When monoclinic ordered Sn0.2Ge0.8Te (Cm) (+1.2% (001) biaxial strain) is calculated with r2SCAN meta-GGA, the hole mass (harmonic mean over directions) is 0.180 m_e, the energy relative to the unstrained cell is 2.058 meV/atom and the mean in-plane stress, positive in tension is 0.958 GPa.

We ran HSE06+D3(BJ)-ATM on hexagonal Mg4As2Te (P-6m2) (in the Mg4As2Se lattice) and found that its calculated smallest direct gap is 1.792 eV.

When vacancy-ordered double perovskite Rb2SeBr6 (Fm-3m) is calculated with DFT (PBE), the volume is 35.5 Å³/atom.

We ran DFT (PBE) on cubic SnZr3Ge4 (P-43m) and found that its volume is 30.0 Å³/atom.

When α-cristobalite SiO2 (+2% (110) biaxial strain) is calculated with HSE06 hybrid DFT, the calculated band gap is 7.53 eV. In the lab, unstrained SiO2 (amorphous, fused silica) shows a band gap of 8.9 eV.

When InGaN2 (P4/mmm) (at 10 GPa) is calculated with DFT (PBE), the calculated band gap is 0.00 eV. In experiments on In0.5Ga0.5N (alloy, wurtzite, P63mc), the band gap is 1.75 eV (film, 295 K, optical absorption).

We ran PET-OMAD-S (machine-learned potential) on ilmenite-type ZnGeO3 (-1% (10-10) biaxial strain) and found that its volume is 9.8 Å³/atom.

We ran PW91 on Zn2SnSiO6 (R3) (+2.4% biaxial strain in the (0001) plane) and found that its mean electron effective mass is 0.24 m_e.